DFT results

PET-MAD-S 1.6+D3(BJ) (machine-learned potential) gives zirconium pentatelluride in Cmcm (-1.5% axial strain in the [001] direction) an elastic strain energy of 1.190 meV atom⁻¹ and a uniaxial tensile stress (negative in compression) of -0.780 GPa. HSE gives NiCu6 in C2/m (-0.75% axial strain in the [010] direction) a calculated bandgap of 0.00 eV. GGA-PBEsol predicts that Ta4V3CrFe4 in P2/m has a bulk modulus B0 of 254 GPa. BEEF-vdW predicts that Cu2ZnCdGa2S6 in P1 (biaxially strained by +2.4% in the (001) plane, cell otherwise fixed) has a hole effective mass (harmonic mean over directions) of 0.381 mₑ. mBEEF gives rock-salt BaS in Fm-3m a calculated bandgap of 2.99 eV. In the lab, BaS (Fm-3m) shows a band gap of 3.78 eV. MN15 predicts that TlAsP2Se6 in P21 (on the lattice of TlAsP2S6) has a calculated bandgap of 2.76 eV. GGA-PBEsol predicts that B19 TiPt in Pmma (+3% uniaxial strain along [010]) has a volume of 15.3 Å³/atom. Experimentally, unstrained TiPt (Pm-3m) has a volume of 16.26 Å³/atom (diffraction). HSE12 predicts that Cs2SnCl2At2 in I4/mmm (at 1 gigapascals) has an electron band mass of 0.27 mₑ.